compound  symmetry  system  measured  method  volume [Å3/atom]
Mo4C3  R-3m  -  -  PET-OMAD-S (machine-learned potential)  11.1
Ga₂AlAuLa  Imm2, no. 44  -  -  MACE-MPA-0 (machine-learned potential)  21.0
Sn₂AuAgPd₄  P4/mmm, no. 123  SL with (m, n) = (1, 1)  -  SCAN  16.5
Rh3Ir  I4/mmm  -  -  PET-MAD-S 1.6 (machine-learned potential)  13.8
CeSnO4  R-3m  1 + 1 superlattice  -  TM  12.3
VTiB₂  C2/m, no. 12  SL with (m, n) = (4, 4)  -  PBEsol  9.6
HgCdAs₂P₂  C2, no. 5  SL with (m, n) = (1, 1)  -  r2SCAN  24.0
2H-GaSb  -  -  -  SevenNet-l3i5 (machine-learned potential)  29.8
In₂Ag  P6₃/mmc, no. 194  -  In2Ag (I4/mcm): volume = 22.17 Å³/atom (diffraction)  PET-OMAD-S (machine-learned potential)  21.8
BiCaSbO₄  Cm, no. 8  SL with (m, n) = (1, 1)  -  LDA  15.8
Sc2RuLi  Fm-3m  -  -  HSE06  17.2
AuCsSeS  P2/m, no. 10  SL with (m, n) = (4, 4)  -  HSE06  31.8
ZnZrHfN  C2/m, no. 12  SL with (m, n) = (2, 2)  -  r2SCAN  15.3
chalcopyrite MgGeSb₂  -  -  -  PET-MAD-S 1.6 (machine-learned potential)  31.4
AlGaO₃  R3c, no. 161  -  -  r2SCAN  9.1
InSb2  P6/mmm  -  -  PET-MAD-S 1.6 (machine-learned potential)  27.4